First-principles data

formula; symmetry; case; experiment; functional; ionisation energy [eV]
α-tin selenide; Pnma, No. 62; two-dimensional crystal, 3 layers; SnSe (orthorhombic (GeS-type, Pnma)): ionisation energy = 4.92 eV ((100) face, XPS secondary cut-off); HSE; 4.77